Computed values

orthorhombic Sb2Se5 (Fdd2, No. 43) was studied in r²SCAN+rVV10, where its volume equals 29.4 Å³ per atom. hexagonal NiMn3Zr2 (P6_3/mmc, No. 194) was studied in r2SCAN, where its volume equals 16.1 Å³ per atom. Within r2SCAN, Mn3Si (I4/mmm) is found to have a volume of 12.0 Å³ per atom. Experiment gives Mn3Si (Fm-3m) a volume of 11.67 Å³/atom (diffraction). Within r²SCAN+rVV10, chalcopyrite CuInS2 (I-42d) is found to have a volume of 20.9 Å³ per atom. Experiment gives it a volume of 21.04 Å³/atom (diffraction). Within r2SCAN, orthorhombic AgLiF3 (Cmmm, No. 65) is found to have a volume of 12.2 Å³ per atom. Within r2SCAN, rhombohedral ZnNiBa2 (R3m, No. 160) is found to have a volume of 35.8 Å³ per atom. Within r2SCAN, monoclinic Al5Mn4 (C2/m, No. 12) is found to have a volume of 14.0 Å³ per atom. Within r²SCAN+U, cubic NiO (Fm-3m, No. 225) is found to have a volume of 9.2 Å³ per atom. When it is measured, the volume is 9.08 Å³/atom (diffraction).